First-principles data

Crystal; Symmetry; Theory; Result; measured
orthorhombic BaLa2In2S7; Pbam; HSE; energy of formation -1.74 eV per atom; -
L12 CrPt3; Pm-3m; GGA-PBE; energy of formation -0.25 eV per atom; -
NaInTe2; I4/mcm; HSE; energy of formation -0.71 eV per atom; -
trirutile NiTa2O6; -; r²SCAN+rVV10; volume 11.2 Å³ per atom; volume = 11.33 Å³/atom (diffraction)